Relaxed structures from a DFT study of interstitial Mn in GeO2 (P42/mnm)

They can include metastable forms and reference structures, such as a clean host or a free molecule. Learned potentials proposed many of the starting structures, and made any amorphous part.

A periodic cell (Ge32MnO64, charge +2, atomic moments summing to 4.7 μB), relaxed in r2SCAN with forces of up to 0.17 eV/Å left:
97
Lattice="0 8.8233 -5.7402 8.8233 0 -5.7402 -8.8233 0 -5.7402" pbc="T T T"
O 0.872 7.998 -15.784
O -1.366 7.469 -14.359
Ge -0.021 8.792 -14.373
O 3.069 7.488 -14.338
O 0.847 3.559 -12.924
O -0.873 5.267 -12.93
Ge -2.237 6.597 -12.937
Ge 2.205 6.601 -12.92
O 0.845 7.931 -12.937
O -3.558 7.977 -12.917
O 5.276 7.967 -12.915
O 1.334 1.357 -11.483
O -1.355 3.076 -11.483
O 3.04 3.078 -11.478
Ge -4.398 4.43 -11.486
Ge -0.016 4.418 -11.491
Ge 4.373 4.442 -11.471
O -3.083 5.754 -11.491
O 1.32 5.775 -11.48
O -1.385 7.398 -11.474
O -5.76 7.502 -11.492
O 3.05 7.492 -11.488
Ge -0.029 8.577 -11.459
Ge 4.431 8.812 -11.471
Ge -2.198 2.222 -10.052
Ge 2.179 2.21 -10.052
O -5.284 5.294 -10.069
Ge 2.216 6.615 -10.054
Ge 6.586 6.641 -10.053
O -3.56 7.961 -10.068
O -0.856 0.872 -10.041
O -3.552 3.573 -10.033
O 0.836 3.559 -10.041
O 5.231 3.569 -10.043
O -0.893 5.259 -10.045
O 3.538 5.29 -10.045
Ge -2.248 6.588 -10.032
Ge -6.595 6.668 -10.032
O 0.854 7.94 -10.015
O 5.263 7.965 -10.045
O -3.104 1.347 -8.648
O -5.792 3.102 -8.621
O 3.085 3.083 -8.649
Ge 4.41 4.444 -8.612
Ge -4.46 4.455 -8.633
Ge 0 4.463 -8.634
O -7.473 5.752 -8.635
O -3.09 5.767 -8.598
O 1.343 5.79 -8.62
O 5.737 5.767 -8.623
O -1.37 7.502 -8.633
O 3.066 7.489 -8.625
Ge -4.385 8.801 -8.634
Ge 4.394 8.811 -8.611
O 1.321 1.394 -8.541
O -1.343 3.036 -8.54
O -0.972 0.722 -7.173
O 3.632 0.843 -7.194
O -5.275 0.884 -7.188
Ge -6.632 2.22 -7.176
Ge -2.462 2.238 -7.21
Ge 2.441 2.19 -7.214
Ge 6.611 2.212 -7.174
O 5.252 3.548 -7.186
O -3.654 3.586 -7.196
O 0.958 3.718 -7.176
O -5.295 5.289 -7.174
O -0.868 5.321 -7.196
O 3.535 5.277 -7.177
Ge -2.226 6.652 -7.18
Ge 2.218 6.659 -7.198
O 0.854 7.991 -7.19
Mn -0.009 2.224 -6.395
Ge -4.447 0.001 -5.747
O 1.512 1.227 -5.746
O -3.116 1.358 -5.733
O 5.762 1.353 -5.737
O 3.091 3.07 -5.735
O -1.54 3.2 -5.746
Ge 0.012 4.686 -5.718
O -3.071 5.763 -5.747
O 1.363 5.863 -5.733
O -1.339 7.478 -5.74
O -0.83 0.889 -4.39
O 0.804 3.543 -4.395
O -5.295 0.856 -4.294
O 3.572 0.863 -4.304
Ge -2.272 2.228 -4.291
Ge 2.252 2.201 -4.29
O -0.876 5.316 -4.275
Ge -0.018 0.03 -2.873
O -3.055 1.333 -2.879
O 1.334 1.371 -2.888
O -1.356 3.063 -2.887
Ge -0.005 4.403 -2.874
O -0.87 0.873 -1.443
Ge -0.004 0.014 -0.011

A periodic cell (Ge32MnO64, charge +1, atomic moments summing to 3.8 μB), relaxed in r2SCAN with forces of up to 0.24 eV/Å left:
97
Lattice="0 8.8233 -5.7402 8.8233 0 -5.7402 -8.8233 0 -5.7402" pbc="T T T"
O 0.858 7.967 -15.802
O 1.324 5.783 -14.36
Ge 0.014 8.81 -14.364
O -1.363 7.516 -14.325
O 3.065 7.478 -14.338
O 0.849 3.568 -12.931
O -0.896 5.273 -12.903
Ge -2.229 6.632 -12.913
Ge 2.185 6.617 -12.919
O -3.57 7.979 -12.927
O 0.876 7.974 -12.915
O 5.245 8.021 -12.932
O 1.32 1.362 -11.492
O -1.341 3.062 -11.484
Ge -0.009 4.417 -11.496
Ge 4.297 4.41 -11.48
O -3.102 5.783 -11.489
O 1.339 5.757 -11.49
O 5.679 5.87 -11.494
O -5.757 7.475 -11.493
O -1.358 7.477 -11.491
O 3.081 7.46 -11.492
O 7.449 7.513 -11.488
Ge -4.464 8.803 -11.49
Ge 0 8.819 -11.485
Ge -2.198 2.222 -10.05
Ge 2.178 2.204 -10.051
O 0.848 3.564 -10.057
O 5.322 3.594 -10.095
O -0.891 5.275 -10.084
Ge -2.231 6.634 -10.069
Ge 2.194 6.625 -10.066
O -3.586 7.972 -10.052
O 0.879 7.976 -10.061
O -0.865 0.862 -10.043
O -3.541 3.571 -10.05
O -5.288 5.263 -10.044
O 3.524 5.258 -10.042
Ge -6.593 6.648 -10.026
Ge 6.596 6.715 -10.002
O 5.257 8.005 -10.046
Ge -0.027 4.449 -8.658
O -1.39 7.564 -8.677
Ge 4.372 0.011 -8.633
O 1.341 1.341 -8.619
O -3.11 1.354 -8.637
O 5.706 1.353 -8.593
O -5.701 3.031 -8.593
O 3.119 3.027 -8.647
O -1.357 3.053 -8.574
Ge -4.399 4.421 -8.617
Ge 4.422 4.415 -8.618
Ge 8.766 4.439 -8.595
O -3.112 5.813 -8.624
O 1.347 5.78 -8.634
O 5.704 5.807 -8.604
O 3.07 7.48 -8.638
O -0.875 5.471 -7.37
O 0.966 3.563 -7.3
Ge -2.233 6.782 -7.251
O -5.316 0.842 -7.188
O -0.872 0.787 -7.205
O 3.536 0.851 -7.173
Ge -2.24 2.045 -7.19
Ge -6.642 2.208 -7.189
Ge 2.245 2.173 -7.207
Ge 6.618 2.214 -7.172
O 5.275 3.565 -7.178
O -5.302 5.252 -7.192
O 3.532 5.259 -7.19
Ge 2.228 6.646 -7.215
O 0.853 7.964 -7.183
O -3.486 3.6 -7.129
Mn -1.696 4.494 -5.92
Ge 4.404 0.014 -5.744
Ge 8.815 0.015 -5.749
O -3.168 1.3 -5.742
O 1.325 1.388 -5.749
O 5.746 1.364 -5.741
O -1.292 2.683 -5.727
O -5.777 3.045 -5.75
O 3.038 3.086 -5.746
Ge 0.476 4.32 -5.739
Ge 4.409 4.425 -5.747
O 1.419 5.819 -5.746
O -5.325 0.841 -4.313
O -0.87 0.802 -4.293
O 3.539 0.847 -4.319
Ge -2.249 2.081 -4.286
Ge 2.247 2.172 -4.29
O 0.951 3.551 -4.2
O -0.935 5.348 -4.201
Ge 0.014 0 -2.878
Ge 4.384 0.001 -2.868
O 1.345 1.343 -2.877
O -1.361 3.037 -2.894
O -0.87 0.858 -1.448

A periodic cell (Ge32MnO64, charge +1, atomic moments summing to 3.8 μB), relaxed in r2SCAN with forces of up to 0.20 eV/Å left:
97
Lattice="0 8.8233 -5.7402 8.8233 0 -5.7402 -8.8233 0 -5.7402" pbc="T T T"
O 0.912 7.83 -15.617
Ge -0.013 4.425 -14.347
O -1.342 7.464 -14.34
Ge 0.045 8.795 -14.313
O 0.866 3.619 -12.928
O -0.877 5.272 -12.903
Ge -2.191 6.622 -12.899
Ge 2.231 6.61 -12.896
O -3.525 7.986 -12.917
O 0.888 7.964 -12.882
O 5.288 7.982 -12.918
O 1.31 1.731 -11.475
O -1.329 3.034 -11.475
Ge -4.408 4.405 -11.474
Ge -0.006 4.426 -11.475
O -3.081 5.778 -11.474
O 1.359 5.761 -11.474
O 5.758 5.759 -11.474
O -5.683 7.368 -11.474
O 7.391 7.418 -11.474
O -1.342 7.486 -11.474
O 3.097 7.465 -11.474
Mn -7.158 8.72 -11.463
Ge 4.411 8.817 -11.474
Ge 2.231 6.611 -10.053
O 0.889 7.964 -10.066
Ge -2.252 2.251 -10.016
Ge 2.243 2.358 -10.024
O -3.544 3.57 -10.046
O 0.866 3.621 -10.02
O 5.32 3.575 -10.034
O -5.255 5.225 -10.031
O -0.877 5.272 -10.046
O 3.581 5.271 -10.037
Ge -6.591 6.492 -9.98
Ge -2.19 6.623 -10.049
Ge 6.583 6.589 -10.005
O -3.525 7.986 -10.032
O 5.288 7.982 -10.03
O -0.967 0.864 -9.922
O 1.381 5.697 -8.65
Ge -4.428 0.001 -8.599
Ge 4.395 0.001 -8.609
O -3.12 1.388 -8.578
O 1.353 1.377 -8.637
O 5.704 1.388 -8.632
O -5.714 3.068 -8.626
O -1.344 3.077 -8.606
O 3.109 3.069 -8.583
O 7.479 3.076 -8.603
Ge -4.382 4.412 -8.59
Ge -0.013 4.426 -8.601
Ge 4.441 4.412 -8.618
O -7.441 5.694 -8.556
O -3.071 5.761 -8.629
O 5.752 5.761 -8.58
O -5.702 7.426 -8.593
O 3.122 7.426 -8.616
O -1.341 7.464 -8.608
Ge 0.047 8.794 -8.634
O 0.915 7.837 -7.326
O -0.847 0.852 -7.173
O 3.543 0.852 -7.171
Ge -2.18 2.215 -7.175
Ge 2.197 2.198 -7.168
Ge 6.571 2.251 -7.193
Ge -6.58 2.356 -7.186
O -3.503 3.575 -7.174
O 0.865 3.558 -7.175
O 5.279 3.57 -7.162
O 3.567 5.226 -7.178
O -5.241 5.272 -7.171
O -0.858 5.28 -7.167
Ge 2.231 6.496 -7.228
Ge -2.241 6.588 -7.203
O -5.332 0.817 -7.119
Ge -4.295 0.018 -5.735
Ge 0.009 0.002 -5.734
Ge 8.31 0.104 -5.735
O 5.78 1.336 -5.735
O -3.042 1.374 -5.734
O 1.342 1.353 -5.734
O -5.656 3.13 -5.734
O -1.324 3.06 -5.734
O 3.074 3.052 -5.734
Ge -4.362 4.437 -5.734
Ge 0.006 4.405 -5.734
O 1.361 5.735 -5.734
O -5.333 0.816 -4.35
O -0.846 0.852 -4.295
O 3.544 0.852 -4.298
Ge -2.18 2.214 -4.294
Ge 2.197 2.198 -4.3
O 0.865 3.558 -4.293
O -0.858 5.28 -4.301
O 1.353 1.377 -2.833
O -0.967 0.864 -1.547

A periodic cell (Ge32MnO64, charge +2, atomic moments summing to 4.8 μB), relaxed in r2SCAN with forces of up to 0.18 eV/Å left:
97
Lattice="0 8.8233 -5.7402 8.8233 0 -5.7402 -8.8233 0 -5.7402" pbc="T T T"
O 0.854 7.95 -15.791
O -1.323 7.474 -14.348
O 3.055 7.477 -14.344
Ge 0.02 8.82 -14.341
Ge 4.404 8.808 -14.34
O 0.86 3.526 -12.913
O -0.765 5.253 -12.89
Ge -2.007 6.58 -12.875
Ge 2.209 6.605 -12.914
O 0.843 7.934 -12.898
O 5.258 7.937 -12.906
O -3.513 8.025 -12.935
Ge -0.029 0.018 -11.457
O -1.343 3.064 -11.491
O 3.039 3.08 -11.454
Ge -4.415 4.389 -11.459
Ge 0.03 4.369 -11.456
Ge 4.406 4.417 -11.478
O 1.371 5.711 -11.475
O -3.057 5.765 -11.525
O 5.772 5.75 -11.454
O -5.766 7.448 -11.524
O 3.052 7.461 -11.454
O 7.451 7.5 -11.474
Ge 4.416 8.794 -11.478
O -1.343 7.489 -11.449
Ge -2.174 2.236 -10.058
Ge 2.174 2.152 -10.055
O 5.263 3.488 -10.073
O -0.856 5.261 -10.051
Ge 2.107 6.627 -10.064
Ge 6.716 6.586 -10.062
O 0.8 7.951 -10.051
O -0.852 0.869 -10.023
O 0.852 3.519 -10.023
O -3.544 3.55 -10.045
O -5.251 5.276 -10.043
O 3.595 5.28 -9.965
Ge -6.607 6.612 -10.033
Ge -2.218 6.6 -10.032
O -3.572 7.937 -10.042
O 5.227 7.93 -9.965
Ge -4.397 0.274 -8.619
O 1.348 1.308 -8.598
O 5.747 1.335 -8.606
O -3.02 1.411 -8.609
O 3.019 2.979 -8.609
O -5.748 3.054 -8.607
O -1.349 3.08 -8.599
O 7.461 3.065 -8.601
Ge 4.394 4.117 -8.618
Ge -4.405 4.405 -8.6
Ge -0.021 4.392 -8.602
O 5.992 5.575 -8.604
O -7.455 5.735 -8.607
O -3.056 5.735 -8.602
O 1.321 5.74 -8.608
O -1.369 7.477 -8.608
O 2.831 7.634 -8.602
Mn 4.414 6.608 -8.309
O 3.555 0.843 -7.158
O -0.857 0.858 -7.173
Ge -6.631 2.223 -7.168
Ge 6.63 2.165 -7.167
O -3.556 3.546 -7.157
O 0.856 3.531 -7.175
O 3.515 5.191 -7.194
O -5.259 5.275 -7.165
O -0.844 5.278 -7.16
Ge -2.209 6.607 -7.173
O 0.764 7.959 -7.151
O -5.259 0.905 -7.144
Ge -2.181 2.229 -7.148
Ge 2.181 2.16 -7.148
O 5.257 3.484 -7.143
Ge 2.007 6.633 -7.134
Ge -4.407 -0.001 -5.721
Ge -0.004 0.013 -5.741
O -7.481 1.325 -5.75
O -3.045 1.325 -5.738
O 1.344 1.325 -5.721
O 5.783 1.308 -5.714
O -1.345 3.065 -5.721
O 3.044 3.065 -5.739
Ge 0.004 4.376 -5.742
O 1.344 5.72 -5.71
O -5.279 0.837 -4.306
O -0.854 0.865 -4.3
O 3.558 0.9 -4.335
Ge -2.187 2.172 -4.298
Ge 2.185 2.218 -4.298
O 0.853 3.524 -4.299
O -0.799 5.263 -4.312
Ge -0.025 0.008 -2.87
O 1.36 1.324 -2.861
Ge 0.023 4.383 -2.871
O -0.861 0.864 -1.432

A periodic cell (Ge32MnO64, charge +2, atomic moments summing to 4.7 μB), relaxed in r2SCAN with forces of up to 0.16 eV/Å left:
97
Lattice="0 8.8233 -5.7402 8.8233 0 -5.7402 -8.8233 0 -5.7402" pbc="T T T"
Ge -0.004 8.805 -17.205
O 0.848 7.96 -15.775
Ge -0.006 4.417 -14.342
O 1.333 5.759 -14.336
O -1.355 7.478 -14.335
O 3.04 7.48 -14.328
Ge -0.016 8.82 -14.344
O 0.871 3.576 -12.896
O -0.858 5.275 -12.893
Ge -2.2 6.625 -12.905
Ge 2.177 6.611 -12.904
O -3.551 7.976 -12.884
O 0.836 7.962 -12.892
O 5.23 7.971 -12.895
O -1.364 3.045 -11.47
Ge -0.022 4.372 -11.485
O -3.105 5.751 -11.5
O -5.789 7.503 -11.47
O 3.082 7.487 -11.5
O 3.067 3.068 -11.448
O 1.32 5.797 -11.391
O -1.346 7.44 -11.394
Ge -2.458 6.64 -10.062
Ge 2.442 6.59 -10.063
O -0.875 0.845 -10.042
Ge -2.24 2.174 -10.049
Ge 2.205 2.18 -10.031
O 0.844 3.513 -10.046
O 5.275 3.545 -10.027
O -3.557 3.557 -10.029
O -0.977 5.124 -10.027
O 3.636 5.247 -10.046
O -5.275 5.286 -10.038
Ge -6.632 6.622 -10.026
Ge 6.611 6.614 -10.026
O 5.252 7.949 -10.039
O -3.653 7.988 -10.048
O 0.948 8.114 -10.023
Mn -0.005 6.613 -9.228
Ge -4.398 0.01 -8.597
Ge 4.373 0.021 -8.585
O -3.084 1.331 -8.603
O 5.753 1.342 -8.599
O 1.318 1.355 -8.591
O -1.388 2.974 -8.585
O -5.761 3.08 -8.603
O 3.05 3.071 -8.599
O 7.483 3.058 -8.591
Ge -0.034 4.148 -8.568
Ge -4.447 4.403 -8.597
Ge 4.431 4.39 -8.582
O 1.525 5.63 -8.595
O -3.116 5.761 -8.585
O 5.762 5.755 -8.589
O 3.093 7.476 -8.587
O -1.536 7.605 -8.599
O -0.893 0.837 -7.156
O -5.285 0.874 -7.18
O 3.539 0.868 -7.156
Ge 2.216 2.192 -7.165
Ge 6.587 2.22 -7.165
O -3.561 3.539 -7.179
O 5.264 3.543 -7.155
O -0.826 5.293 -7.244
O 3.574 5.266 -7.154
O 0.807 7.945 -7.243
Ge -6.596 2.247 -7.143
Ge -2.25 2.164 -7.143
O 0.854 3.518 -7.125
O -5.294 5.26 -7.144
Ge -2.273 6.632 -7.144
Ge 2.254 6.605 -7.139
Ge -4.461 0.034 -5.745
Ge -0.002 0.039 -5.743
Ge 4.41 0.023 -5.723
O -7.475 1.334 -5.745
O -3.09 1.345 -5.708
O 5.737 1.345 -5.736
O 1.344 1.366 -5.73
O -1.372 3.082 -5.746
O 3.064 3.067 -5.736
Ge -4.384 4.38 -5.746
Ge -0.017 4.431 -5.724
Ge 4.393 4.391 -5.722
O -3.053 5.734 -5.732
O 1.335 5.77 -5.739
O -1.357 7.465 -5.74
O -5.296 0.868 -4.286
O -0.868 0.904 -4.308
O 3.536 0.856 -4.288
Ge -2.226 2.233 -4.291
Ge 2.217 2.237 -4.308
O 0.853 3.567 -4.301
O -0.869 5.276 -4.295
Ge 0.01 0.261 -2.832
O 1.364 1.438 -2.844
O -0.876 0.893 -1.387

A periodic cell (Ge32MnO64, charge +1, atomic moments summing to 3.8 μB), relaxed in r2SCAN with forces of up to 0.25 eV/Å left:
97
Lattice="0 8.8233 -5.7402 8.8233 0 -5.7402 -8.8233 0 -5.7402" pbc="T T T"
O 0.769 8.011 -15.807
O -1.343 7.453 -14.363
O 1.236 5.738 -14.253
O 3.127 7.542 -14.254
O 0.843 3.53 -12.937
O -0.933 5.218 -12.913
Ge -2.232 6.611 -12.935
Ge 2.248 6.631 -12.913
O -3.516 8.005 -12.948
O 0.867 7.974 -12.939
O 5.311 7.997 -12.923
O -5.75 7.66 -11.699
O -1.318 3.034 -11.508
Ge 0.009 4.398 -11.508
O -3.148 5.791 -11.451
O 1.343 5.758 -11.511
O -1.331 7.444 -11.511
O 3.086 7.467 -11.482
Ge 0.005 8.809 -11.498
Mn -4.973 6.701 -10.228
O -0.875 0.846 -10.073
Ge -2.171 2.173 -10.072
Ge 2.2 2.204 -10.069
O -3.467 3.491 -10.063
O 0.869 3.551 -10.072
O 5.267 3.553 -10.061
O -0.857 5.237 -10.071
O 3.534 5.254 -10.066
Ge -7.138 6.494 -10.062
Ge -2.113 6.6 -10.061
Ge 2.2 6.606 -10.076
Ge 6.606 6.618 -10.067
O 0.852 7.947 -10.072
O 5.291 7.971 -10.07
O -3.493 8.05 -10.073
O -5.332 4.879 -10.048
O -3.13 5.782 -8.674
O 3.08 7.468 -8.665
Ge -0.042 0.019 -8.607
Ge 4.421 0.081 -8.581
O -3.045 1.339 -8.633
O 1.334 1.332 -8.643
O -5.765 2.997 -8.614
O -1.31 3.032 -8.634
O 3.057 3.053 -8.625
Ge -4.382 4.273 -8.606
Ge 0.011 4.395 -8.633
Ge 4.388 4.413 -8.631
Ge 8.764 4.357 -8.609
O 1.342 5.755 -8.638
O 5.736 5.761 -8.631
O -1.334 7.449 -8.623
Ge -0.002 8.813 -8.646
O -5.239 0.934 -7.258
O -0.874 0.847 -7.178
O 3.557 0.886 -7.165
Ge -6.645 2.19 -7.199
Ge -2.183 2.201 -7.214
Ge 2.178 2.178 -7.205
Ge 6.629 2.192 -7.186
O -3.518 3.539 -7.173
O 0.847 3.528 -7.202
O 5.299 3.543 -7.22
O -5.271 5.23 -7.214
O -0.93 5.215 -7.228
O 3.546 5.244 -7.157
Ge -2.232 6.604 -7.199
Ge 2.218 6.64 -7.239
O 0.843 7.97 -7.212
O 1.221 5.747 -5.89
Ge 4.42 0 -5.753
Ge -4.397 0.146 -5.833
O -7.484 1.33 -5.763
O 1.317 1.341 -5.756
O 5.762 1.344 -5.767
O -3.052 1.384 -5.772
O -5.764 3.05 -5.767
O -1.348 3.042 -5.753
O 3.062 2.983 -5.785
Ge 4.433 4.243 -5.773
Ge -4.427 4.404 -5.754
Ge -0.056 4.359 -5.791
O -3.081 5.753 -5.758
O -1.341 7.451 -5.771
O -0.888 0.83 -4.331
O 3.55 0.847 -4.33
O -5.256 0.878 -4.329
Ge -2.213 2.202 -4.326
Ge 2.192 2.187 -4.325
O 0.865 3.578 -4.329
O -0.838 5.282 -4.326
Ge 4.422 0 -2.91
O 1.315 1.341 -2.901
O -3.065 1.371 -2.887
O -1.353 3.038 -2.901
O -0.879 0.849 -1.48
Ge -0.04 0.017 -0.055

A periodic cell (Ge32MnO64, charge +1, atomic moments summing to 3.8 μB), relaxed in r2SCAN with forces of up to 0.15 eV/Å left:
97
Lattice="0 8.8233 -5.7402 8.8233 0 -5.7402 -8.8233 0 -5.7402" pbc="T T T"
O 0.832 7.899 -15.824
Ge -0.015 8.705 -14.402
O 1.355 5.769 -14.346
O -1.349 7.437 -14.348
O 3.072 7.495 -14.339
O 0.877 3.563 -12.906
O -0.855 5.266 -12.905
Ge -2.197 6.619 -12.905
Ge 2.213 6.618 -12.905
O 0.854 7.948 -12.906
O -3.524 7.99 -12.906
O 5.281 7.967 -12.907
O -1.325 3.063 -11.47
O 3.067 3.065 -11.469
Ge 0.022 4.409 -11.473
Ge 4.401 4.426 -11.468
O -3.057 5.782 -11.477
O 1.355 5.769 -11.466
O 5.723 5.787 -11.466
O -1.35 7.437 -11.463
O -5.729 7.484 -11.48
O 3.073 7.495 -11.472
O 7.459 7.486 -11.47
Ge 8.813 8.82 -11.484
Ge -4.347 4.469 -11.444
Ge -0.015 8.705 -11.407
Ge 4.46 8.799 -11.436
Ge 2.175 2.187 -10.07
O 5.347 3.605 -10.066
O -0.887 5.279 -10.056
Ge 6.605 6.623 -10.053
O -3.532 7.971 -10.06
O -0.901 0.814 -10.049
Ge -2.177 2.212 -10.029
O -3.48 3.603 -10.007
O 0.867 3.586 -10.007
O -5.255 5.294 -10.033
O 3.567 5.292 -10.038
Ge -6.591 6.636 -10.034
Ge -2.22 6.624 -10.019
Ge 2.233 6.636 -10.038
O 0.834 7.9 -9.987
O 5.291 7.971 -10.011
O 1.306 1.221 -8.765
O 3.195 3.083 -8.731
Ge -4.413 0.014 -8.594
O -3.078 1.374 -8.606
O 5.755 1.369 -8.609
O -1.269 3.028 -8.556
O -5.759 3.066 -8.601
Ge -8.803 4.41 -8.598
Ge -4.423 4.425 -8.604
Ge 4.478 4.468 -8.629
Ge -0.025 4.56 -8.615
O -3.099 5.785 -8.605
O 1.358 5.822 -8.618
O 5.767 5.783 -8.594
O -1.363 7.484 -8.601
O 3.094 7.485 -8.593
Ge -4.367 8.8 -8.636
Ge -0.01 8.818 -8.586
O -0.912 0.767 -7.166
O 3.657 0.807 -7.165
O -5.261 0.874 -7.166
Mn 0.605 2.075 -7.166
Ge -6.613 2.212 -7.164
Ge -2.293 2.232 -7.167
Ge 6.632 2.203 -7.167
Ge 2.77 2.341 -7.165
O 5.253 3.54 -7.166
O -3.557 3.586 -7.165
O 0.898 3.92 -7.168
O 3.553 5.245 -7.167
O -5.28 5.273 -7.166
O -0.948 5.338 -7.165
Ge -2.242 6.647 -7.165
Ge 2.225 6.634 -7.166
O 0.858 7.967 -7.165
O -7.492 1.348 -5.757
O -1.269 3.026 -5.777
Ge -4.413 0.013 -5.738
O -3.077 1.375 -5.725
O 5.757 1.368 -5.723
Ge -0.024 4.557 -5.718
O 1.361 5.818 -5.714
O 1.306 1.221 -5.566
O 3.191 3.088 -5.6
O -0.901 0.814 -4.282
O -5.263 0.854 -4.3
O 3.561 0.857 -4.292
Ge -2.177 2.211 -4.3
Ge 2.175 2.186 -4.262
O 0.865 3.585 -4.325
O -0.886 5.279 -4.277
O -1.324 3.064 -2.861
O 1.332 1.348 -2.833
O -0.875 0.852 -1.425
